{"compound": "CsRbPtTe2", "space_group": "Imm2, orthorhombic", "method": "r2SCAN+rVV10", "calculated Eg^dir [eV]": 1.72, "calculated energy gap including spin-orbit interaction [eV]": 1.09}
{"compound": "Rb2CdTiS4", "space_group": "Pmmn, orthorhombic", "method": "r2SCAN+rVV10", "calculated Eg^dir [eV]": 2.14}
{"compound": "AlSb2S4Cl", "space_group": "C2/m, monoclinic", "method": "r2SCAN+rVV10", "calculated Eg^dir [eV]": 1.97, "calculated energy gap including spin-orbit interaction [eV]": 1.81}
{"compound": "(I2)(AsF6)", "space_group": "C2/m, monoclinic", "method": "r2SCAN+rVV10", "calculated Eg^dir [eV]": 0.64, "calculated energy gap including spin-orbit interaction [eV]": 0.63}
{"compound": "cubic double perovskite Sr2GaSbO6", "observed": "Sr2GaSbO6 (I4/m): band gap = 3.52 eV (powder, 295 K, diffuse reflectance)", "method": "DFT-HSE06", "calculated Eg^dir [eV]": 2.96, "calculated energy gap including spin-orbit interaction [eV]": 2.96, "calculated lowest direct bandgap including spin-orbit interaction [eV]": 2.96}
{"compound": "C13H17BrCl2N2OPtS", "space_group": "P-1, triclinic", "method": "r2SCAN+rVV10", "calculated Eg^dir [eV]": 3.84, "calculated energy gap including spin-orbit interaction [eV]": 3.72}
{"compound": "paraelectric lithium tantalate", "observed": "LiTaO3 (R3c): smallest direct gap = 4.9 eV (298 K), band gap = 4.6 eV", "method": "DFT-HSE06", "calculated Eg^dir [eV]": 4.87, "calculated energy gap including spin-orbit interaction [eV]": 4.73, "calculated lowest direct bandgap including spin-orbit interaction [eV]": 4.73}
{"compound": "Pb2AuBr6", "space_group": "P21/c, monoclinic", "method": "r2SCAN+rVV10", "calculated Eg^dir [eV]": 0.64, "calculated energy gap including spin-orbit interaction [eV]": 0.61}